DFT results

PrRh2Si2 (I4/mmm); r2SCAN; volume: 17.2 Å³/atom
defect chalcopyrite ZnGa2Te4 (I-4); r²SCAN+rVV10; volume: 30.1 Å³/atom
Zr₄MoZn₃ (Im3̄m); r2SCAN; volume: 18.5 Å³/atom
potassium hexafluoroniobate(V) (P4₂/mcm); r2SCAN; volume: 16.7 Å³/atom [measured: KNbF6 (P-4c2): volume 16.85 Å³/atom (diffraction)]
La₆Al₃S₁₄ (P3); r2SCAN; volume: 23.5 Å³/atom
Nb₃Mo₅ (P4/mmm); r2SCAN; volume: 16.4 Å³/atom
CaMg₅Bi₄ (P3̄m1); r2SCAN; volume: 29.0 Å³/atom
TiB (Pnma); r2SCAN; volume: 10.6 Å³/atom [measured: volume 10.67 Å³/atom (diffraction)]
yttrium digermanate (P2₁/c); r2SCAN; volume: 14.0 Å³/atom [measured: Y2Ge2O7 (P43212): volume 13.01 Å³/atom (295 K, diffraction)]
BaSrPb₆ (R3̄m); r2SCAN; volume: 33.2 Å³/atom
ZrNb7 (R-3m); r2SCAN; volume: 18.6 Å³/atom
8H-zinc(II) sulfide (P6₃mc); r2SCAN; volume: 19.6 Å³/atom [measured: volume 19.71 Å³/atom (8-layer polytype, diffraction)]
La3Ni6Zn5 (Immm); r2SCAN; volume: 16.9 Å³/atom
Mn₂Ga₃ (P4/m); r2SCAN; volume: 14.5 Å³/atom
Ta₃Al₂C (P4₁32); r2SCAN; volume: 14.7 Å³/atom
Ba₄ZrTi₃O₁₂ (I4mm); r2SCAN; volume: 13.4 Å³/atom
TiCuSiAs (P4/nmm); r2SCAN; volume: 14.6 Å³/atom
Ni₂Ir (Cmcm); r2SCAN; volume: 11.9 Å³/atom
Mn₃Co₄Al (I4/mmm); r2SCAN; volume: 11.4 Å³/atom
In₃AsP₂ (Cc); r²SCAN+rVV10; volume: 26.3 Å³/atom
PbBiVO₅ (P1̄); r2SCAN; volume: 16.2 Å³/atom
In₂AlN₃ (Cmc2₁); r²SCAN+rVV10; volume: 13.5 Å³/atom
calcite CaCO3 (R-3c); r²SCAN+rVV10; volume: 12.1 Å³/atom [measured: volume 12.27 Å³/atom (diffraction)]
MnCo₃Ge₂ (P3̄m1); r2SCAN; volume: 11.7 Å³/atom